formula & space group & case & measured & method & remark & result \\
\hline
YNi2Si2 & I4/mmm, no. 139 & 4 GPa & YNi2Si2 (I4/mmm) at ambient pressure: volume = 14.97 Å³/atom (diffraction) & PBEsol & - & volume 14.2 Å³ per atom \\
SnGe3Si8 & P3m1, no. 156 & (0001) biaxial strain, ε = +2.4% & - & PBEsol & - & strain normal to the (0001) plane -0.843 % \\
Bi3Se4 & R-3m, no. 166 & uniaxially strained by +0.8% along [1-100] & unstrained Bi3Se4 (R-3m): volume = 29.67 Å³/atom (diffraction) & LDA & - & volume 27.4 Å³ per atom \\
Bi3SbTe6 & Pm, no. 6 & +2.4% uniaxial deformation along [100], cell otherwise fixed & - & HSE06 & - & theoretical smallest direct gap 0.670 eV \\
GeSi4C5 & I-4m2 & - & - & PET-MAD-S 1.6+D3(BJ) (machine-learned potential) & - & elastic constant C44 228.1 GPa; Poisson's ratio (Hill average) 0.171; Vickers hardness (empirical estimate) 26.14 GPa; longitudinal speed of sound in a polycrystal 10.64 km/s; transverse speed of sound in a polycrystal 6.699 km/s; elastic Debye temperature 1001 K \\
ordered Ta0.5Nb0.5VO5 & Pm, no. 6 & (100) biaxial strain, ε = -2.4% & - & r2SCAN & without LO-TO splitting & highest zone-center phonon frequency 1038 cm⁻¹ \\
TiPtPd2Si4 & Pm & +6.75% shear strain between [010] and [001] & - & PBE & - & mean distance to the nearest neighbour 2.480 Å; shortest distance from Si to its first shell of neighbours 2.458 Å; longest distance from Si to its first shell of neighbours 2.836 Å \\
YGaN2 & R-3m, no. 166 & in the unit cell of YInN2 & - & PBE0@PBE & - & theoretical band gap 2.55 eV \\
ordered In0.5Al0.5N & P3m1, no. 156 & - & - & PBE & without LO-TO splitting & highest zone-center phonon frequency 689 cm⁻¹ \\
GaAlBN3 & P3m1, no. 156 & - & - & SevenNet-l3i5 (machine-learned potential) & - & formation energy -0.73 eV per atom \\
CoZn2O3 & Cmc21, no. 36 & ferromagnetic (001) planes stacked antiferromagnetically & - & PBE & - & density 5.384 g/cm³; mean distance to the nearest neighbour 1.980 Å \\
Ag3CuI4 & R-3m, no. 166 & - & - & LDA & - & theoretical band gap 0.00 eV \\
ordered Sc0.4In0.2Al0.4N & R3m, no. 160 & R3m ordered phase, 12% dissimilar pairs & - & rev-vdW-DF2 & doubtful: it includes the strain energy of another functional's geometry & formation energy -1.27 eV per atom \\
Sr2ScNbO6 & P4/mmm, no. 123 & - & - & r2SCAN & - & theoretical band gap 1.09 eV \\
LaBr2 & - & ultrathin sheet, under an in-plane biaxial strain of +2% & - & PBEsol & - & density of states within about 0.2 eV of the Fermi level 1.539 states/eV per atom \\
ordered Ga0.5Al0.5P & P-4m2, no. 115 & - & - & PBE & - & volume 20.9 Å³ per atom \\
V6CN5 & P2/m & - & - & PBEsol & - & density of states within about 0.4 eV of the Fermi level 0.757 states/eV per atom \\
BiSbTe3 & - & ultrathin sheet & - & LDA & - & ionization potential 5.30 eV \\
body-centered cubic Sr & - & - & Sr (fcc, Fm-3m): bulk modulus = 11.8 GPa (293 K, adiabatic) & PBEsol & - & bulk modulus 13 GPa \\
WCrAs2Cl2 & P-6m2, no. 187 & - & - & LDA & - & density of states within about 0.2 eV of the Fermi level 0.782 states/eV per atom; spin polarisation near the Fermi level 5.83 %; largest spin moment on one atom 0.248 μB \\
Ag2CuIn & P3m1, no. 156 & 6 GPa & - & r2SCAN & - & change in volume -6.066 % \\
Fe2RhPt3Ni2 & Cmmm, no. 65 & - & - & SevenNet-0 (machine-learned potential) & - & bulk modulus 176 GPa \\
Ag2H & P-3m1, no. 164 & - & - & PBE & - & density of states within about 0.2 eV of the Fermi level 0.134 states/eV per atom \\
Cd2MnTe3 & Cm & +2% uniaxial strain along [010] & - & PBEsol & doubtful & hole mass (harmonic mean over directions) 0.850 m_e \\